| crystal | space group | case | theory | result | observed |
|---|---|---|---|---|---|
| CaScSe₂ | P4/mmm | in the CaYSe₂ lattice | r2SCAN | near-Fermi-level density of states (DOS, window half-width ≈ 0.2 eV) 0.491 states/eV per atom; Fermi-surface average of vF 4.890 10⁵ m/s; Drude plasma energy ħω_p averaged over directions 3.737 eV; in-plane Drude plasma frequency 3.791 eV; bare c-axis plasma frequency ωp,c 3.628 eV; orientationally averaged ρλ figure of merit 18.74 10⁻¹⁶ Ω m² | - |
| Cu₂NiCo | P4/mmm | - | LDA (VWN) | near-Fermi-level density of states (DOS, window half-width ≈ 0.2 eV) 1.575 states/eV per atom; Fermi-surface average of vF 1.914 10⁵ m/s; spin polarisation in the vicinity of the Fermi level -75.69 %; highest spin moment of any atom 1.555 μ_B | - |
| HfNbSe₂Te₂ | P3̄m1 | in the HfTiSe₂Te₂ lattice | r2SCAN+D3(BJ) | near-Fermi-level density of states (DOS, window half-width ≈ 0.2 eV) 0.541 states/eV per atom | - |
| 4H-Ag | P63/mmc | +1% biaxial strain in the (0001) plane | HSE06 | near-Fermi-level density of states (DOS, window half-width ≈ 0.2 eV) 0.242 states/eV per atom; Fermi-surface average of vF 14.76 10⁵ m/s; mean in-plane normal stress in the tension-positive convention 1.611 GPa | - |
| diamond cubic Sn | - | P = 1 GPa | r2SCAN | near-Fermi-level density of states (DOS, window half-width ≈ 0.2 eV) 0.024 states/eV per atom | - |
| Ti₃Mo₂Ni | P4/mmm | - | TPSS | near-Fermi-level density of states (DOS, window half-width ≈ 0.2 eV) 1.052 states/eV per atom | - |
| body-centered cubic Ta | - | uniaxial [001] strain of -1% | LAK | near-Fermi-level density of states (DOS, window half-width ≈ 0.2 eV) 1.266 states/eV per atom; Fermi-surface average of vF 5.825 10⁵ m/s; Drude plasma energy ħω_p averaged over directions 8.079 eV; in-plane Drude plasma frequency 8.011 eV; bare c-axis plasma frequency ωp,c 8.213 eV; orientationally averaged ρλ figure of merit 4.836 10⁻¹⁶ Ω m² | unstrained Ta (Im-3m): plasma energy 7.2 eV (295 K, Drude fit), plasma energy 6.2 eV |
| Cd₂OTe | I4̄2d | (001) biaxial strain, ε∥ = +3%, ε⊥ = 0 | LDA | near-Fermi-level density of states (DOS, window half-width ≈ 0.2 eV) 0.167 states/eV per atom | - |
| HfTaWMo | Cmm2 | - | LDA | near-Fermi-level density of states (DOS, window half-width ≈ 0.2 eV) 0.945 states/eV per atom; Fermi-surface average of vF 4.619 10⁵ m/s | - |
| MgRh₂NiC | P4/mmm | biaxial ε∥ = -2.4%, (110) plane | r2SCAN | near-Fermi-level density of states (DOS, window half-width ≈ 0.2 eV) 0.226 states/eV per atom; strain energy per atom 16.32 meV/atom; mean in-plane normal stress in the tension-positive convention -9.067 GPa | - |
| InScAu₂Si₂ | P6̄m2 | - | OFR2 | near-Fermi-level density of states (DOS, window half-width ≈ 0.2 eV) 0.338 states/eV per atom | - |
| Ca₃InO | Pm3̄m | - | v2-sregTM | near-Fermi-level density of states (DOS, window half-width ≈ 0.2 eV) 0.671 states/eV per atom | - |
| La5Ag | P4/mmm | +3% biaxial strain in the (110) plane, other dimensions held | PBEsol | near-Fermi-level density of states (DOS, window half-width ≈ 0.2 eV) 1.531 states/eV per atom; strain energy per atom 12.11 meV/atom; mean in-plane normal stress in the tension-positive convention 1.853 GPa | - |
| SrScPt₂Ga₂ | P3̄m1 | - | optB88-vdW | near-Fermi-level density of states (DOS, window half-width ≈ 0.2 eV) 0.587 states/eV per atom | - |
| VW₂NbSi₄ | Pmm2 | - | MS1 | near-Fermi-level density of states (DOS, window half-width ≈ 0.2 eV) 0.511 states/eV per atom | - |
| VNi₂ | Immm | in the MoNi₂ lattice | HSE06 | near-Fermi-level density of states (DOS, window half-width ≈ 0.2 eV) 0.691 states/eV per atom; Fermi-surface average of vF 4.498 10⁵ m/s | - |